Calculated properties

Compound  Space group  Case  Method  Remark  Result  experiment
tetragonal La₂VAlO₆  P4/mmm  -  PBEsol  without LO-TO splitting  highest zone-center phonon 747 cm⁻¹  -
monoclinic Ba₂Cu₂Cd₂S₅  C2/m  -  SevenNet-0 (machine-learned potential)  -  lowest optical phonon at the zone centre (negative if imaginary) 27.95 cm⁻¹  -
rhombohedral In₃Ga₂As₂Sb₃  R3m  on the lattice of In3Al2As2Sb3  r2SCAN  -  mean distance to the nearest neighbour 2.660 Å; mean distance from the Ga site to its 4 nearest neighbours 2.630 Å  -
monoclinic MnFe₈Pt₃  P2/m  -  PET-OMat-S (machine-learned potential)  not the ground state  lowest optical phonon at the zone centre (negative if imaginary) 43.06 cm⁻¹  -
orthorhombic PbSnMgTe₃  Imm2  -  r2SCAN  -  density 6.460 g/cm³; mean distance to the nearest neighbour 3.057 Å; lattice constant a 4.434 Å; lattice constant b 6.363 Å; lattice constant c 13.36 Å; mean distance from the Mg site to its 6 nearest neighbours 3.059 Å  -
BaScCoO6  P312  -  r2SCAN  -  density 4.184 g/cm³; mean distance to the nearest neighbour 1.945 Å; lattice constant a 5.262 Å; lattice constant c 5.580 Å; mean distance from the Co site to its 6 nearest neighbours 1.822 Å  -
YbAsO4  I41/amd  -1.5% uniaxial strain along [001]  PBEsol  4f levels left out  theoretical band gap 3.76 eV  -
rhombohedral bismuth ferrite  R3c  +1.8% shear strain between [0001] and [11-20]  PBEsol  -  electron effective mass 3.95 electron masses  -
tetragonal Sc₂OsCu  P4/mmm  -  r2SCAN  -  theoretical band gap 0.00 eV  -
trigonal Cs₂LiTiCl₆  P3̄m1  -  PBEsol  -  lowest optical phonon at the zone centre (negative if imaginary) 38.38 cm⁻¹  -
L21 MnCu₂Sb  -  -  LDA  doubtful: it includes the strain energy of another functional's geometry  formation energy 0.37 eV per atom  -
orthorhombic NbAu₃  Pmmn  -  PBEsol  -  volume 17.0 Å³ per atom  -
cubic Pd₆Mg₂B  Fm3̄m  -  r2SCAN  -  formation energy -0.61 eV per atom  -
trigonal Li₂MgNi₃H₉  P3̄m1  +1.5% biaxial strain in the (0001) plane  r2SCAN  -  density of states within about 0.4 eV of the Fermi level 0.136 states/eV per atom; energy relative to the unstrained cell 1.721 meV/atom; mean in-plane stress, positive in tension 2.830 GPa  -
tetragonal Sc₃Cu₂Zn  P4/mmm  -  HSE06  -  elastic constant C33 117.5 GPa; elastic constant C44 59.66 GPa; Poisson's ratio (Hill average) 0.285; longitudinal speed of sound in a polycrystal 5.286 km/s; transverse speed of sound in a polycrystal 2.898 km/s; elastic Debye temperature 367.6 K  -
hexagonal Zr₂InN  P6₃/mmc  +1.6% biaxial strain in the (0001) plane  HISS  -  volume 17.6 Å³ per atom  -
ilmenite-type zinc metastannate  R3̄  +1.5% shear strain between [11-20] and [0001]  HSE06  -  theoretical band gap 3.29 eV  unstrained ZnSnO3 (R-3): band gap = 3.7 eV (powder, optical absorption)
Cu3NS4  I-42m  -  LDA  -  density of states within about 0.2 eV of the Fermi level 0.328 states/eV per atom  -
DyCuOSe  P4/nmm  -  HSE06  -  magnetic moment 1.25 μB per atom  -
tetragonal V₂Fe₂PtNi₃  I4mm  -  PET-OMat-S (machine-learned potential)  without LO-TO splitting  highest zone-center phonon 290 cm⁻¹  -
epsilon-iron monosilicide  -  -4.5% biaxial strain in the (110) plane  PBEsol  -  energy relative to the unstrained cell 76.92 meV/atom; mean in-plane stress, positive in tension -27.10 GPa  -
monoclinic Si₂SnGe  C2/m  -  MS1  -  mean Fermi velocity 9.006 10⁵ m/s  -
LaNiPd3In  R3m  -  PET-OMat-S (machine-learned potential)  -  formation energy -0.60 eV per atom  -
Hf2Co2Pt  P4/mbm  -  PBEsol  -  transverse speed of sound in a polycrystal 1.924 km/s; elastic Debye temperature 261.8 K  -